First-principles data

LDA run on MgHg6Te7 (R3m) finished: volume per atom = 33.5 A^3/atom
r2SCAN run on BaSrMo2O8 (Pm) finished: volume per atom = 16.4 A^3/atom
r2SCAN run on HfV2N (P4/nmm) finished: volume per atom = 12.7 A^3/atom
r2SCAN run on PbGe3 (I-42d) finished: volume per atom = 27.0 A^3/atom
r2SCAN run on Sr2WMoO8 (I-4) finished: volume per atom = 14.6 A^3/atom
PBEsol run on V2WMo (Fm-3m), at 1.5 GPa finished: volume per atom = 14.0 A^3/atom
optB86b-vdW run on B2PAs (P-4m2), +1.5% (100) biaxial strain finished: volume per atom = 13.1 A^3/atom
PET-OMAD-S (machine-learned potential) run on Y2GaSi2 (C2/m) finished: volume per atom = 19.8 A^3/atom
N12 run on HgZn4Se3Te2 (R3m) finished: volume per atom = 26.0 A^3/atom
r2SCAN+SOC run on Pd2Cd5Cu (Cmmm) finished: volume per atom = 17.5 A^3/atom
HSE06 run on LaAlGe (P-6m2) finished: volume per atom = 23.4 A^3/atom [expt.: LaAlGe (I41md): volume = 23.23 Å³/atom (diffraction)]
HSE06 run on Cs2LiAlCl6 (Fm-3m) finished: volume per atom = 26.2 A^3/atom
LDA run on YLuSi2O7 (C2) finished: volume per atom = 12.4 A^3/atom
PET-MAD-S 1.6 (machine-learned potential) run on NaSrGaF6 (P312) finished: volume per atom = 14.5 A^3/atom
SG4 run on Zr2N2S (I4/mmm) finished: volume per atom = 20.2 A^3/atom [expt.: Zr2N2S (P-3m1): volume = 14.43 Å³/atom (diffraction)]
HISS run on Sr2Co3O5 (Immm) (remark: doubtful: it relaxed to a cell whose proportions differ from the given one's by over 8%) finished: volume per atom = 12.8 A^3/atom
optB88-vdW run on HfGaAl2 (I4/mmm) finished: volume per atom = 17.5 A^3/atom
PBEsol run on SrCa2O3 (P-3m1), at 2 GPa finished: volume per atom = 14.4 A^3/atom
PBEsol run on Li2Cu2SeTe (P-6m2) finished: volume per atom = 17.9 A^3/atom
PBEsol run on MgZnO2 (P4/mmm), m/n superlattice, m = 1, n = 1 finished: volume per atom = 9.6 A^3/atom
HSE06 run on Ba4Au2CuAgAs4 (Imm2) finished: volume per atom = 27.1 A^3/atom
SevenNet-l3i5+D3(BJ) (machine-learned potential) run on Cd2Zn4SeS5 (P1), uniaxially strained by +2% along [001] finished: volume per atom = 21.9 A^3/atom
rSCAN run on RbNa2H3 (Immm), uniaxially strained by +1.5% along [001] finished: volume per atom = 18.3 A^3/atom
HSE06 run on L12 TaRh3, uniaxially strained by -1.2% along [001] finished: volume per atom = 14.2 A^3/atom [expt.: unstrained TaRh3 (Pm-3m): volume = 14.38 Å³/atom (diffraction)]